Calculated properties

HfSeTe [P2/m], -2.4% uniaxial strain along [100] | MACE-MPA-0+D3(BJ) (machine-learned potential) | average volume per atom: 26 Å³/atom
HfZrO<sub>4</sub> [P2<sub>1</sub>] | DFT-PBE | calculated bandgap: 3.8 eV
rhombohedral Bi [R-3m] | DFT-r2SCAN | average volume per atom: 37 Å³/atom; vs expt.: volume = 35.07 Å³/atom (78 K, diffraction)
Ca<sub>2</sub>HgCdS<sub>4</sub> [P3m1] | DFT-PBE | ρ: 3.750 g/cm³ | average nearest-neighbor distance ⟨d<sub>NN</sub>⟩: 2.616 Å | lattice parameter along the a axis: 4.352 Å | lattice parameter c: 14.08 Å | average distance from the Ca site to its 4 nearest neighbors: 2.694 Å
MgGeN2 [P3m1] | PBE+D3 | calculated bandgap: 0.2 eV; vs expt.: MgGeN2 (Pna21): band gap = 4.28 eV (film, optical transmittance)
PbCuZr [P6<sub>3</sub>/mmc], (0001) plane strained biaxially by +1.2% | DFT-PBE | out-of-plane strain normal to (0001): -1.092 %
CuGd<sub>2</sub>O<sub>4</sub> [I4/mmm] | DFT-PBEsol | average volume per atom: 13 Å³/atom; vs expt.: volume = 12.75 Å³/atom (diffraction)
Si5GeP8 [Cc] | PET-MAD-S 1.6 (machine-learned potential) | Hill-averaged shear modulus G<sub>H</sub>: 36.19 GPa | Young's modulus (Voigt–Reuss–Hill average): 91.12 GPa | VRH Poisson's ratio: 0.259 | longitudinal acoustic velocity (polycrystalline average): 6.521 km s⁻¹ | transverse sound velocity v<sub>t</sub> of the polycrystalline aggregate: 3.720 km s⁻¹ | elastic Debye temperature θ<sub>D</sub>: 446.9 K
In4PAs2Sb [P3m1], P3m1 order with 10% unlike pairs | DFT-r2SCAN | energy per atom referenced to the P3m1-ordered phase with 20% unlike pairs: 0.046 meV atom⁻¹
Zr<sub>2</sub>PbBaO<sub>6</sub> [Amm2] | BLYP (remark: doubtful: it includes the strain energy of another functional's geometry) | formation energy from the elements: -3.1 eV atom⁻¹
SrH<sub>2</sub> [Pnma], cell parameters taken from BaH<sub>2</sub> | MACE-MPA-0 (machine-learned potential) | Hill-averaged shear modulus G<sub>H</sub>: 8.46 GPa | Young's modulus (Voigt–Reuss–Hill average): 22.30 GPa | VRH Poisson's ratio: 0.318 | longitudinal acoustic velocity (polycrystalline average): 3.420 km s⁻¹ | transverse sound velocity v<sub>t</sub> of the polycrystalline aggregate: 1.768 km s⁻¹ | elastic Debye temperature θ<sub>D</sub>: 223.5 K
LuCuNBr [P3m1] | DFT-PBE (remark: doubtful: it includes the strain energy of another functional's geometry) | formation energy from the elements: -0.9 eV atom⁻¹
In3Al3N4P2 [P3m1] | PBE+D3(BJ) | lattice parameter along the a axis: 3.231 Å | lattice parameter c: 20.30 Å | ρ: 4.915 g/cm³ | average nearest-neighbor distance ⟨d<sub>NN</sub>⟩: 2.125 Å
S [Cmmm] | vdW-DF-cx | bulk modulus: 92 GPa; vs expt.: S (Fddd): bulk modulus = 7.8 GPa (298 K)
SnVSe<sub>4</sub> [P3m1] | DFT-r2SCAN (remark: doubtful: it includes the strain energy of another functional's geometry) | formation energy from the elements: -0.5 eV atom⁻¹
CuPtWTi [P4mm] | PET-OMat-S (machine-learned potential) | min. optical phonon freq. at Γ (imag. as negative): 106.0 1/cm
HfMgO<sub>3</sub> [R3m] | DFT-PBE (remark: without LO-TO splitting) | highest Γ-point phonon frequency: 673 1/cm
Si5C3Ge2 [Imm2], +2% biaxial strain in the (001) plane | SCAN | N(E) within ~0.2 eV of E<sub>F</sub>: 0.086 states/eV per atom
AlGaN<sub>2</sub> [P3m1] | PBE+D3 | calculated bandgap: 3.0 eV
ZrTi5N6 [C2/m], +2.4% uniaxial strain along [010] | PET-OMAD-S (machine-learned potential) | average volume per atom: 10 Å³/atom
SrTi2PbO6 [P4/mmm], at 2 GPa | DFT-r2SCAN (remark: doubtful) | lattice parameter c: 7.830 Å
CoPd3Si4 [Pm], +2.4% biaxial strain in the (001) plane, other dimensions held | DFT-PBE | density of states at the Fermi energy: 0.280 states/eV per atom
In3GaSe4 [P3m1], -3% biaxial strain in the (0001) plane, other dimensions held | PBE+D3(BJ) | average nearest-neighbor distance ⟨d<sub>NN</sub>⟩: 2.587 Å | minimum first-shell coordination distance d<sub>min</sub> of In: 2.610 Å | longest In–neighbour distance in the first coordination sphere: 2.770 Å
rutile VO2 [P42/mnm], -1.2% biaxial strain in the (110) plane | DFT-PBEsol | average volume per atom: 9 Å³/atom; vs expt.: unstrained VO2 (P42/mnm): volume = 9.77 Å³/atom (diffraction)
Mn2SnTiO6 [R3] | DFT-PBEsol | average volume per atom: 11 Å³/atom
ferroelectric NbLiO<sub>3</sub> [R3c], under uniaxial strain of -1% in the [11-20] direction | DFT-PBEsol | directional harmonic mean hole mass ⟨1/m<sub>h</sub>*⟩⁻¹: 1.829 m_e | E<sub>strain</sub>: 0.654 meV atom⁻¹ | longitudinal stress in uniaxial tension (+) or compression (−): -1.737 GPa
AgLuSSe [I4<sub>1</sub>md] | PET-MAD-S 1.6 (machine-learned potential) | stiffness matrix element C44: 21.97 GPa | VRH Poisson's ratio: 0.330 | longitudinal acoustic velocity (polycrystalline average): 3.936 km s⁻¹ | transverse sound velocity v<sub>t</sub> of the polycrystalline aggregate: 1.984 km s⁻¹ | elastic Debye temperature θ<sub>D</sub>: 235.8 K
Ge<sub>2</sub>Sc<sub>2</sub>Te<sub>5</sub> [P-3m1], (0001) plane strained biaxially by +1% | rev-vdW-DF2 | lattice parameter along the a axis: 4.213 Å | lattice parameter c: 16.94 Å | ρ: 5.569 g/cm³ | average nearest-neighbor distance ⟨d<sub>NN</sub>⟩: 2.926 Å | minimum first-shell coordination distance d<sub>min</sub> of Ge: 2.972 Å | longest Ge–neighbour distance in the first coordination sphere: 3.004 Å
W<sub>2</sub>Se<sub>3</sub>Te [P-6m2], 15% unlike-species pairs, P3m1 ordering | PET-MAD-S 1.6+D3(BJ) (machine-learned potential) | average volume per atom: 22 Å³/atom
GaNaK<sub>2</sub>As<sub>2</sub> [Ibam], (001) plane strained biaxially by -3% | DFT-PBEsol | electron effective mass: 0.13 m_e
InScN<sub>2</sub> [R-3m], (10-10) plane strained biaxially by -1% | DFT-PBEsol | min. optical phonon freq. at Γ (imag. as negative): 139.6 1/cm
zinc-blende AlP [F-43m], under uniaxial strain of -0.75% in the [001] direction | GFN1-xTB (tight binding) | E<sub>strain</sub>: 0.249 meV atom⁻¹ | longitudinal stress in uniaxial tension (+) or compression (−): -0.510 GPa